First-principles data

| compound | symmetry | system | theory | result | experimental value |
|---|---|---|---|---|---|
| C2 Si1 Ti1 | P-4m2, no. 115 | on the lattice of GeSiC2 | PBE | hole mass (harmonic mean over directions) 1.194 m_e | - |
| Ag1 Ba1 F1 S1 | P4/nmm, no. 129 | - | PBEsol | elastic Debye temperature 264.8 K | - |
| WP (tungsten phosphide) | P-6m2, no. 187 | - | r2SCAN | volume 14.5 Å³/atom | WP (Pnma): volume = 14.39 Å³/atom (diffraction) |
| Mg3 S2 Se1 | I-4m2, no. 119 | - | PBEsol | density 2.525 g/cm³; mean distance to the nearest neighbour 2.472 Å; lattice constant a 4.066 Å; lattice constant c 17.19 Å; mean distance from the Mg site to its 4 nearest neighbours 2.488 Å | - |
| cubic cadmium fluoride | - | - | LDA | volume 12.5 Å³/atom | volume = 13.03 Å³/atom (diffraction) |
| rock-salt MgS | Fm-3m | - | PBEsol on HSE06 bands+SOC | electron mobility at 300 K (mean over directions) 141.0 cm²/(V s); electron mobility at 300 K (along the stress) 141.0 cm²/(V s); electron mobility at 300 K (across the stress, on average) 141.0 cm²/(V s) | - |
| Na (sodium) | Fm-3m, no. 225 | - | PBEsol | volume 36.3 Å³/atom | Na (Im-3m): volume = 39.49 Å³/atom (293 K, diffraction) |
| F2 Hf1 | I4/mmm, no. 139 | - | PBEsol | volume 12.0 Å³/atom | - |